DFT results

SiSSe (space group I2_12_12_1, orthorhombic) was studied in PET-MAD-S 1.6 (machine-learned potential), where its average volume per atom equals 24.3 Å³/atom.
Cd2Hg2SSe3 (space group P3m1, trigonal) was studied in DFT-HSE06, where its ΔHf equals -0.53 eV per atom.
hexagonal CdSe (under uniaxial strain of +0.75% in the [11-20] direction) was studied in DFT-PBEsol, where its min. optical phonon freq. at Γ (imag. as negative) equals 32.98 cm^-1.
chalcopyrite CuInSe2 (space group I-42d, tetragonal) was studied in DFT-PBEsol, where its average volume per atom equals 24.1 Å³/atom. As measured, it has a volume of 24.24 Å³/atom (diffraction).
Within DD-RSH-CAM, BaSrAl4S4Se4 (space group C222, orthorhombic) (under an applied pressure of 4 GPa) is found to have a calculated smallest valence-to-conduction band gap at the same k-point of 4.970 eV.
Within r2SCAN+D3(BJ), CuAlCOCl4 (space group P-1, triclinic) (under uniaxial strain of +0.5% in the [100] direction) is found to have an elastic strain energy of 0.023 meV/atom and a uniaxial stress (tension positive) of 0.055 GPa.
Within DFT-r2SCAN, LaCr2Si2C (space group P4/mmm, tetragonal) (under uniaxial strain of +1% in the [001] direction) is found to have a density of states N(E) averaged over approximately EF ± 0.2 eV of 0.574 states/eV per atom, an elastic strain energy of 1.135 meV/atom and a uniaxial stress (tension positive) of 2.413 GPa.
Ba3CaSe4 (space group P4/mmm, tetragonal) was studied in r2SCAN+D3(BJ)-ATM (remark: without LO-TO splitting), where its highest Γ-point phonon frequency equals 194 cm^-1.